First-principles data

Ra2SrWO6 (I4/m) was studied in PBEsol, where its enthalpy of formation equals -2.8 eV atom⁻¹. Within r2SCAN+rVV10, cesium silver antimony iodide (Cs<sub>2</sub>AgSbI<sub>6</sub>) (P-3m1) is found to have an enthalpy of formation of -0.9 eV atom⁻¹. Within PBE, RuRh<sub>3</sub>Pd<sub>6</sub> (P3m1) is found to have a V/N of 15 A^3/atom. Within r2SCAN, SrCa2PbO (Pmma) is found to have an enthalpy of formation of -1.7 eV atom⁻¹. Within r2SCAN+rVV10, K3O(N3) (P21/c) is found to have a magnetic moment of 0.0 Bohr magnetons per atom. ScMn<sub>2</sub>Pt<sub>4</sub>Ga (Cmmm) was studied in PBE, where its maximum on-site magnetic moment equals 3.75 Bohr magnetons, its μ<sub>0M</sub> equals 0.00 T, its absolute spin polarisation at the Fermi level equals 0.0 % and its FM stabilisation energy against the most favourable competing order equals -122 meV per magnetic atom. MnNi<sub>2</sub>Cu (P4/mmm) was studied in PBE, where its magnetic moment equals 1.1 Bohr magnetons per atom. Within r2SCAN+rVV10, LiCrSi2O6 (C2/c) is found to have an enthalpy of formation of -2.8 eV atom⁻¹. Within PBE, La<sub>2</sub>MgCu<sub>2</sub> (P4/mbm) is found to have an enthalpy of formation of -0.2 eV atom⁻¹. Within r2SCAN+rVV10, RbAgScF<sub>6</sub> (I-4m2) (remark: the magnetic order is undecided) is found to have a magnetic moment of 0.1 Bohr magnetons per atom. In the lab, V3O5 (C2/c) shows a volume of 10.17 Å³/atom (diffraction). Within r2SCAN+U, trivanadium pentoxide (V<sub>3</sub>O<sub>5</sub>) (Cc) is found to have a V/N of 10 A^3/atom. Within r2SCAN+rVV10, CsNiBr3 (P63/mmc) is found to have a V/N of 29 A^3/atom.